Simulation summary

When an orthorhombic InAl2AsSb2(010) slab in #44 (12.9 Å film) is calculated with DFT (r2SCAN), the ionisation energy is 5.14 eV.

We ran SCAN+rVV10 on a cubic PdSnS(001) slab in #198 (9.2 Å film) and found that its ionisation energy is 5.21 eV.

We ran DFT (r2SCAN) on a monoclinic Pb5SnTe6(010) slab in #12 (13.6 Å film) and found that its ionisation energy is 4.65 eV.

We ran DFT (PBEsol) on an orthorhombic Sb2OS2(100) slab in #36 (5.8 Å film) (remark: doubtful: the cells may differ in a second way, such as a distortion that only some of them made, so their differences needn't come from the stated change) and found that its ionisation energy is 5.16 eV.

When a wurtzite CdTe(10-10) slab (15.8 Å film) is calculated with DFT (LDA), the ionisation energy is 5.45 eV. In the lab, CdTe (F-43m) shows an ionisation energy of 5.7 eV.

When the (010) surface of BiIn3S6 in P21/m (7.7 Å film) is calculated with DFT (r2SCAN), the ionisation energy is 6.34 eV.

We ran r2SCAN+D3(BJ) on a trigonal BaIrAlO6(11-20) slab in #149 (10.1 Å film) and found that its ionisation energy is 5.83 eV.

We ran DFT (r2SCAN) on a tetragonal BaInAlTe4(101) slab in #125 (8.1 Å film) and found that its ionisation energy is 5.42 eV.

We ran DFT (r2SCAN) on a hexagonal Cd3SSe2(10-10) slab in #186 (3.7 Å film) and found that its ionisation energy is 5.81 eV.

We ran DFT (r2SCAN) on a tetragonal CsRbBr2F2(100) slab in #107 (8.3 Å film) and found that its ionisation energy is 4.78 eV.

When an orthorhombic Ta3O7F(010) slab in #65 (10.7 Å film) is calculated with HISS, the ionisation energy is 7.13 eV.

We ran HISS on an orthorhombic InGaPAs(010) slab in #25 (10.2 Å film) and found that its ionisation energy is 5.48 eV.

We ran DFT (PBEsol) on a rhombohedral ordered Ba0.5Sr0.5Te(10-10) slab in #166 (8.3 Å film) and found that its ionisation energy is 3.92 eV.

We ran HSE06@PBE on the (110) surface of ZnTe in F-43m (12.8 Å film) and found that its ionisation energy is 5.64 eV. Experimentally, the (110) surface of ZnTe (F-43m) has an ionisation energy of 5.76 eV ((110) face).

When the (010) surface of Si in C2/m (7.7 Å film, hydrogen-capped) is calculated with hybrid DFT (HSE06), the ionisation energy is 5.80 eV.

We ran PBEsol+D3 on a 2D sheet of orthorhombic ordered SnS0.5Se1.5 in #31 (2 layers) (remark: doubtful) and found that its ionisation energy is 5.96 eV.